crystal; space group; system; functional; remark; result; lab value
SrAu2O4; I41/a; on the lattice of BaAu2O4; AM05; -; calculated band-gap energy 1.5 eV; -
SrScPt2Zn; F222; -; AM05; -; DOS within ~0.4 eV of E_F 0.534 states/eV per atom; -
TiPtPd2; P4/mmm; -; PBEsol+DMFT; -; "largest local d moment surviving at long times in the paramagnet 0.124 μB; largest instantaneous d-electron local moment 1.581 μB; quasiparticle mass enhancement 1.167"; -
KClF2; R-3m; -; PET-MAD-S 1.6 (machine-learned potential); -; "elastic stiffness coefficient c11 29.90 GPa; elastic stiffness coefficient c12 13.61 GPa; elastic stiffness coefficient c13 15.78 GPa; elastic stiffness coefficient c33 27.32 GPa; elastic stiffness coefficient c44 -3.65 GPa"; -
W8Al3C; P422; -; DFT-PBEsol; without LO-TO splitting; highest phonon wavenumber at q = 0 (without LO–TO splitting) 577 cm^-1; -
LaSr4; R-3m; -; PET-OMAD-S (machine-learned potential); -; lowest zone-centre optic mode frequency (negative when imaginary) 71.13 cm^-1; -
2H-CuAlO2; P63/mmc; -0.8% biaxial strain in the (10-10) plane; DFT-PBEsol; -; volume 10 Å3/atom; unstrained CuAlO2 (P63/mmc): volume = 9.99 Å³/atom (diffraction)
RuNi2Zn3; P4/mmm; -; DFT-PBEsol; -; lowest zone-centre optic mode frequency (negative when imaginary) 123.0 cm^-1; -
Mg6SO3Se2; P1; +3% isotropic strain within the (100) plane; DFT-PBEsol; -; "lowest zone-centre optic mode frequency (negative when imaginary) 69.25 cm^-1; ε_∞ (isotropic average) 4.575; static refractive index n(0) averaged over directions 2.139"; -
In3GaAlP5; R3m; -; PET-MAD-S 1.6 (machine-learned potential); -; E_f -0.4 eV/atom; -
Mg3CdTeS3; R3m; +1% strain applied along the [11-20] axis; MS2; -; calculated band-gap energy 1.9 eV; -
TiMnGa2; P4/mmm; -; DFT-PBEsol; -; "DOS within ~0.4 eV of E_F 0.662 states/eV per atom; spin polarisation of the electronic states near the Fermi level -4.30 %; highest zone-center phonon frequency of the computed cell 309.6 cm^-1; largest single-site spin moment (m_max) 2.458 μB"; -